Calculated properties

* VFeIrGe in F-43m: LDA (remark: not the ground state) density of states within about 0.2 eV of the Fermi level 0.929 states/eV per atom, mean Fermi velocity 1.826 10⁵ m/s, spin polarisation near the Fermi level 71.47 %, largest spin moment on one atom 1.471 μB
* orthorhombic Ba₂NiGe₂O₇ in #18: PBE+U net magnetic moment 0.17 μB/atom
* rhombohedral Ge₃Si₇ in #160: Tersoff (force field) (remark: without LO-TO splitting) highest zone-center phonon frequency 519 cm-1; vs expt.: Ge3Si7 (alloy, Fd-3m): highest zone-centre phonon 499 cm⁻¹ (film, Raman)
* trigonal TaNbCN in #156, uniaxial strain ∥ [1-100]: +0.5%: PBE volume 11.3 Å³/atom
* monoclinic Pd₃PtGe₂Si₂ in #6: r2SCAN (remark: doubtful: it includes the strain energy of another functional's geometry) formation energy -0.50 eV/atom
* hexagonal Au₃Sn intermetallic in #187, at a pressure of 7.5 GPa: AM05 volume 18.1 Å³/atom
* cubic Pt₇Sb (platinum antimonide) in #225: GFN1-xTB (tight binding) elastic constant C11 201.6 GPa, elastic constant C12 237.5 GPa, elastic constant C44 -23.33 GPa
* rhombohedral Li₆SbBi in #166, biaxially strained by +1% in the (0001) plane: PBE volume 18.8 Å³/atom